DFT results

monoclinic CoRuSi₄ (space group C2/m, #12), (110) surface plane, film 7.1 angstroms in thickness by r2SCAN meta-GGA → E_vac − EF 4.78 eV
monoclinic Cd₅S₂SeTe₂ (space group Cm, #8), Cl-on-S substitution (site 2 of 2), 1 in every 6 substituted by PET-OMat-S (machine-learned potential) → substitutional energy -0.27 eV
trigonal AlAs₆Ga₃In₂ (space group P31m, #157) by DFT-LDA → energy relative to the composition-weighted average of InGaAs₂ and AlGaAs₂ in their P3m1 forms -4.332 meV/atom
cubic In (space group Im3̄m, #229) by DFT (PBE) → mean atomic volume 27.8 A^3/atom [experiment: In (I4/mmm): volume 25.49 Å³/atom (diffraction)]
orthorhombic MgO₂Zn (space group Pmc2₁, #26), (010) surface plane, film 11.2 angstroms in thickness by DFT (PBEsol) → ionization potential (IP) 5.17 eV
tetragonal CHf₂N (space group P4/mmm, #123) by DFT (PBE) → bulk elastic modulus 256 GPa
tetragonal AsMo (space group I4₁md, #109), (110) surface plane, film 4.7 angstroms in thickness by DFT (PBEsol) → surface energy per unit area 1.51 J m⁻²
monoclinic AsOTa (space group P2₁/c, #14), (010) surface plane, film 11.3 angstroms in thickness by DFT (PBEsol) → surface energy per unit area 1.00 J m⁻²
orthorhombic SiWZr (space group Ima2, #46) by MACE-MPA-0 (machine-learned potential) → frequency of the lowest Γ-point optical mode (negative values denote imaginary frequencies) 75.82 cm^-1
monoclinic AgF₈FeRb₄ (space group C2/m, #12) by DFT (PBEsol) (remark: not the ground state) → lattice constant a 14.48 Å, lattice constant b 4.233 Å, c 8.797 Å
hexagonal N₂WZr (space group P6̄, #174) by PET-MAD-S 1.6 (machine-learned potential) → enthalpy of formation -1.07 eV per atom
monoclinic Al₃As₃Bi₂Ga₃Sb (space group Cm, #8), (010) surface plane, film 19.2 angstroms in thickness by LAK (remark: doubtful: it includes the strain energy of another functional's geometry) → surface energy per unit area 0.45 J m⁻²
orthorhombic As₂GaIn₂P (space group Imm2, #44), neutral In-on-Ga antisite, simulation box of 30 atoms by DFT (PBEsol) → mean radial shift ⟨Δr⟩ of the defect's first neighbours (negative if inward) 0.146 Å, max. displacement of host atoms 0.149 Å
monoclinic NbP₄Ta (space group Cm, #8), (010) surface plane, film 4.9 angstroms in thickness by PET-OMat-S (machine-learned potential) → surface energy per unit area 1.72 J m⁻²
zinc-blende GdO, (110) surface plane, film 5.7 angstroms in thickness by DFT (PBE) (remark: not the ground state; doubtful) → D(E) averaged from about 0.2 eV below to about 0.2 eV above EF 0.972 states/eV per atom, spin polarisation near the Fermi level -23.09 %
cubic Cs (space group Im3̄m, #229) by DFT (PBEsol) → D(E) averaged from about 0.4 eV below to about 0.4 eV above EF 1.203 states/eV per atom
tetragonal NbO₄Ti (space group P4̄2₁m, #113), neutral Ti-on-Nb antisite, simulation box of 24 atoms by DFT-LDA → mean radial shift ⟨Δr⟩ of the defect's first neighbours (negative if inward) -0.020 Å, max. displacement of host atoms 0.074 Å
rhombohedral GeHgSb₂ (space group R3m, #160) by DFT (PBEsol) → theoretical band gap 0.00 eV
CdZn4Se5 (space group I-4m2) by MACE-MPA-0 (machine-learned potential) → mean atomic volume 24.9 A^3/atom
Cd3ZnSeTe3 (space group R3m), neutral Cd-on-Zn antisite, 32-atom cell by r2SCAN meta-GGA → mean radial shift ⟨Δr⟩ of the defect's first neighbours (negative if inward) 0.128 Å, max. displacement of host atoms 0.168 Å
β-I₂Pt (space group P2₁/c, #14), (110) surface plane, film 10.3 angstroms in thickness by optB88-vdW → E_vac − E_CBM 5.08 eV
orthorhombic N₂NbZr (space group Pmma, #51), neutral N vacancy defect (next to 2 Nb and 4 Zr), simulation box of 32 atoms by DFT (PBEsol) → D(E) averaged from about 0.4 eV below to about 0.4 eV above EF 0.406 states/eV per atom
Sr2N (space group R-3m), (11-20) surface, 7.6 Å film by DFT (PBEsol) → ionization potential (IP) 2.19 eV
omega-phase Zr, (0001) surface plane, film 5.2 angstroms in thickness by DFT (PBE) → D(E) averaged from about 0.2 eV below to about 0.2 eV above EF 1.476 states/eV per atom
hcp Ti, (0001) surface plane, film 16.2 angstroms in thickness by LDA (VWN) → D(E) averaged from about 0.2 eV below to about 0.2 eV above EF 1.460 states/eV per atom
Ag3SnP7 (space group P21/m), (010) surface, 16.5 Å film by r2SCAN+D3(BJ) (remark: doubtful: it includes the strain energy of another functional's geometry) → surface energy per unit area 1.15 J m⁻²
rhombohedral C₂SiZr (space group R3m, #160), neutral O at an interstitial site, 28-atom supercell, elemental reference states by MACE-MPA-0 (machine-learned potential) → ΔEf -3.56 eV
monoclinic AsMg₃P (space group Pm, #6) by DFT (PBE) → theoretical largest gap near EF 1.275 eV, theoretical HOMO-LUMO energy gap ΔEHL 1.275 eV
Al4PAs2Sb, (11-20) film, about 8 Å thick (on the ordered crystal's own axes), with Bi for the outermost Sb by r2SCAN+D4 → E_vac − E_CBM 4.07 eV
NiAs-type TeZr, (112̄0) surface plane, film 3.7 angstroms in thickness by DFT (PBE) → D(E) averaged from about 0.4 eV below to about 0.4 eV above EF 1.248 states/eV per atom
fcc Ni, substitutional Au, 1 in every 27 substituted by DFT-LDA → D(E) averaged from about 0.4 eV below to about 0.4 eV above EF 1.508 states/eV per atom, spin polarisation near the Fermi level -62.56 %, largest on-site spin moment 0.665 Bohr magnetons
B20 CoSi (space group P2₁3, #198), neutral N at an interstitial site, silicon-rich, 32 atoms/cell by MACE-MPA-0 (machine-learned potential) → ΔEf 2.24 eV